Computed values

filled beta-cristobalite-type CsTaN$_{2}$
functional: HSE06
calculated band gap: 3.1 eV
experiment: band gap = 2.2 eV (powder, diffuse reflectance)

La$_{2}$RuGe in No. 11
functional: r2SCAN
unscreened plasma energy of free electrons: 2.82 eV
least unscreened plasma energy over polarisations: 2.19 eV
lowest plasmon: 12.03 eV
sunlight absorbed by an opaque piece: 43 %
daylight through a 10 nm film: 25 %
width of hyperbolic range: 0.00 eV